Simulation summary

SnGe4STe4 (space group Cm, #8), neutral Ge-site vacancy (V_Ge) (site 1 of 4), supercell size: 30 atoms; LAK; theoretical largest energy gap near the Fermi level 0.833 eV; theoretical ε(lowest unoccupied) − ε(highest occupied) 0.000 eV
GaAl2N3 (space group P3m1), Cd substituting for Ga, 1 in 4; PBEsol0; theoretical largest energy gap near the Fermi level 2.470 eV; theoretical ε(lowest unoccupied) − ε(highest occupied) 0.000 eV; maximum local spin moment 0.250 μB [experiment: GaAl2N3 (alloy, P63mc): band gap 4.87 eV (film, optical transmittance and reflectance)]